DFT results

When unstrained TaSe2 (P63/mmc) is measured, the volume is 21.58 Å³/atom (diffraction). At the r²SCAN+D3(BJ) level, TaSe2 (R-3m) (+1.6% biaxial strain in the (0001) plane) shows an atomic volume of 23.0 Å^3/atom. At the r²SCAN level, In2Al5P5N2 (R3m, #160) shows an atomic volume of 18.8 Å^3/atom. Experiment gives RbLuS2 (R-3m) a volume of 26.25 Å³/atom (293 K, diffraction). At the HSE06 level, RbLuS2 (P63/mmc) shows an atomic volume of 26.5 Å^3/atom. As measured, VC (Fm-3m) has a volume of 9.14 Å³/atom (diffraction). At the GFN1-xTB (tight binding) level, VC (P6_3/mmc, #194) (starting from the NiAs-type structure) shows an atomic volume of 8.9 Å^3/atom. According to LDA, In3Sn5 (Pmmm, #47) has an atomic volume of 25.7 Å^3/atom. According to r²SCAN, LuSc5Se4O4 (P-1, #2) has an atomic volume of 17.1 Å^3/atom. According to PBEsol, KGaBr6 (P1, #1) (-1% [001] uniaxial strain) has an atomic volume of 36.5 Å^3/atom. Measurements on Mn3Pt (Pm-3m) find a volume of 14.08 Å³/atom (diffraction). According to LDA, Mn3Pt (Pm-3n, #223) (120-degree spin ordering) (remark: doubtful) has an atomic volume of 11.6 Å^3/atom. According to PBEsol, Na3Sr3Sb2Bi (P-62m, #189) has an atomic volume of 31.6 Å^3/atom. At the PET-OMat-S (machine-learned potential) level, BaSrTiRuO6 (F-43m, #216) (+1.5% [111] uniaxial strain) shows an atomic volume of 12.8 Å^3/atom. According to HSE06, ZnHg2S2Se (Cmc2_1, #36) has an atomic volume of 24.9 Å^3/atom. At the PET-MAD-S 1.6+D3(BJ) (machine-learned potential) level, CaBi2O6 (P-31m) (+1% biaxial strain in the (10-10) plane) shows an atomic volume of 14.7 Å^3/atom. According to PBEsol, InGaB2As4 (P1, #1) has an atomic volume of 19.0 Å^3/atom. Experiment gives CdO (Fm-3m) a volume of 12.94 Å³/atom (diffraction). According to r²SCAN, wurtzite CdO (P63mc) (started as Cmc21) has an atomic volume of 16.5 Å^3/atom. According to PBEsol, Fe3Co3Pd2 (P4mm, #99) (under an applied pressure of 12 GPa) has an atomic volume of 11.3 Å^3/atom. In experiments on Ru2B3 (P63/mmc) at ambient pressure, the volume is 9.36 Å³/atom (diffraction). At the PBEsol level, Ru2B3 (P6_3/mmc, #194) (under an applied pressure of 10 GPa) shows an atomic volume of 9.0 Å^3/atom. According to TM, V3W2Al (P4/mmm, #123) has an atomic volume of 14.4 Å^3/atom. At the BEEF-vdW level, Ge4SnSTe4 (R-3m, #166) shows an atomic volume of 27.7 Å^3/atom. At the PBEsol level, CoNiSi2 (Pmc2_1, #26) (biaxial ε∥ = +0.5%, (001) plane) shows an atomic volume of 11.7 Å^3/atom. At the PBEsol level, Ga3Al2N4Sb (Cm, #8) shows an atomic volume of 13.3 Å^3/atom. In the lab, Y6WO12 (R-3) at ambient pressure shows a volume of 13.48 Å³/atom (diffraction). According to PBEsol, Y6WO12 (R-3) (at 4 GPa) has an atomic volume of 13.0 Å^3/atom. According to HISS, Hf6SnBi2 (P-62m, #189) has an atomic volume of 22.6 Å^3/atom. According to vdW-DF-C09, NaBSe2 (I-42d, #122) has an atomic volume of 19.8 Å^3/atom. At the r²SCAN+D3(BJ) level, ScPS4 (P-1) (-2.25% biaxial strain in the (001) plane) shows an atomic volume of 21.1 Å^3/atom. At the MS2 level, Li2SnTe3 (Imm2, #44) shows an atomic volume of 32.2 Å^3/atom. At the r²SCAN level, MnPtAu2 (P4/mmm, #123) (remark: not the ground state) shows an atomic volume of 16.2 Å^3/atom. At the PBEsol level, MoMnAs (P-43m, #215) (-0.75% [110] uniaxial strain) shows an atomic volume of 15.0 Å^3/atom. According to CHGNet 0.3.0 (machine-learned potential), VGa2O4 (Imma, #74) has an atomic volume of 11.1 Å^3/atom. According to PET-MAD-S 1.6 (machine-learned potential), Ca2Sn2SeS3 (I4/mmm, #139) has an atomic volume of 24.8 Å^3/atom. At the PBEsol level, ZrTiPd2Si2 (P-4m2) (P-4m2 order with 33% unlike pairs) shows an atomic volume of 18.0 Å^3/atom. According to SevenNet-l3i5 (machine-learned potential), SrPdBr6 (R-3, #148) has an atomic volume of 31.5 Å^3/atom. At the PET-MAD-S 1.6 (machine-learned potential) level, Na2AgPS4 (I-4) shows an atomic volume of 22.1 Å^3/atom.